Computed values

Task: estimate the r²SCAN result for ZnWN₂ [P6₃/mmc].
Answer: cell volume per atom 10 A^3/atom

Task: estimate the HSE06+D3(BJ) result for C₂₂H₁₉NOSe [P1] (external pressure of 3 GPa).
Answer: lowest ω_opt(Γ) (< 0 if imaginary) 43.15 1/cm

Q: What does GGA-PBEsol give for ZnCdSb₈ [P1̄] (remark: doubtful)?
A: The electronic DOS in a window of about ±0.2 eV centered on the Fermi energy is 0.277 states/eV per atom.

Q: What does HSEsol give for Pt₄Zn₃Al [I4/mmm]?
A: The electronic DOS in a window of about ±0.2 eV centered on the Fermi energy is 0.179 states/eV per atom, the G_Hill is 87.63 GPa, the VRH Young's modulus is 230.7 GPa, the elastic stiffness coefficient c11 is 311.6 GPa, the elastic stiffness coefficient c12 is 169.8 GPa and the elastic stiffness coefficient c13 is 161.2 GPa.

Q: What does SCAN+rVV10 give for Co₂WAl₃ [P4̄m2]?
A: The electronic DOS in a window of about ±0.2 eV centered on the Fermi energy is 0.887 states/eV per atom.

Task: estimate the HSE result for PbGeBr₄ [C2/m].
Answer: calculated band gap Eg 3.0 eV

Q: What does optB86b-vdW give for KNaAl₂Ge₂ [P4mm] (external pressure of 6 GPa)?
A: The calculated band gap Eg is 0.0 eV.

Task: estimate the optB88-vdW result for rocksalt strontium oxide [Fm3̄m].
Answer: calculated band gap Eg 3.3 eV
In the lab, it shows a band gap of 5.8 eV.

Task: estimate the HSEsol+SOC result for PtCuGaAl [F4̄3m].
Answer: cell volume per atom 14 A^3/atom

Q: What does GGA-PBEsol give for Al₆N₅As [R3] (biaxial ε∥ = +1%, (0001) plane)?
A: The calculated direct gap Eg,dir is 1.924 eV.

Q: What does PBEsol+DMFT give for In₂PbFeCl₆ [R3̄]?
A: The largest persistent d-electron local moment in the paramagnet is 3.834 μ_B and the max. d-shell μ_inst is 3.857 μ_B.

Q: What does LAK give for Hf₃ZrFe₄ [P4/mmm] ([110], [001] shear strain component = +3.38%)?
A: The electronic DOS in a window of about ±0.2 eV centered on the Fermi energy is 0.146 states/eV per atom.

Q: What does HSE06+D3(BJ) give for C₁₄H₁₂O₈S₄ [P1̄]?
A: The calculated band gap Eg is 1.6 eV.

Q: What does optB88-vdW give for In₂PbCl₂Br₂ [C2/m] (under biaxial strain of +2.4% in the (001) plane, other dimensions fixed)?
A: The calculated direct gap Eg,dir is 1.969 eV.

Task: estimate the PET-MAD-S 1.6 (machine-learned potential) result for Ir3Rh3Pt2Al8 [C2/m] (remark: doubtful: it relaxed to a cell whose proportions differ from the given one's by over 8%; without LO-TO splitting).
Answer: highest optical phonon frequency at Γ 345 1/cm

Q: What does GLLB-SC give for PbHgSSe [P3m1]?
A: The CBM effective mass is 0.23 m_0.

Task: estimate the HSE06+D3(BJ) result for C₄H₆N₄O₃S₂ [P1̄] (external pressure of 6 GPa).
Answer: calculated direct gap Eg,dir 4.219 eV

Task: estimate the MACE-MPA-0 (machine-learned potential) result for Pt2PbSi2 [P63/mmc] (remark: without LO-TO splitting).
Answer: highest optical phonon frequency at Γ 297 1/cm

Q: What does SCAN give for PtNi₃Ge₂ [P4mm]?
A: The electronic DOS in a window of about ±0.2 eV centered on the Fermi energy is 0.232 states/eV per atom.

Q: What does HSE12s give for Mo₈Cr [I4/mmm] (biaxial ε∥ = +2%, (001) plane)?
A: The electronic DOS in a window of about ±0.2 eV centered on the Fermi energy is 0.465 states/eV per atom.

Q: What does DFT-LDA give for C13H6F3I2N [P212121] (at 2 GPa)?
A: The CBM effective mass is 3.31 m_0.

Task: estimate the r²SCAN result for MnCo₃ [P6₃/mmc].
Answer: magnetic moment per atom 2.2 μ_B/atom
Measurements on Co0.75Mn0.25 (alloy, Fm-3m) find a saturation moment per atom of 0.5 μB (magnetisation).

Task: estimate the optPBE-vdW result for MgIn₂Se₄ (magnesium indium selenide) [I4̄].
Answer: G_Hill 14.87 GPa, VRH Young's modulus 37.94 GPa, elastic stiffness coefficient c11 38.09 GPa, elastic stiffness coefficient c12 22.10 GPa and elastic stiffness coefficient c13 23.03 GPa

Task: estimate the GGA-PBEsol result for Hf₅Ga₂C₃ [R3̄m] (biaxial ε∥ = +0.8%, (101̄0) plane).
Answer: electronic DOS in a window of about ±0.2 eV centered on the Fermi energy 0.260 states/eV per atom, strain energy 2.097 meV atom⁻¹ and mean biaxial stress (tension positive) 2.784 GPa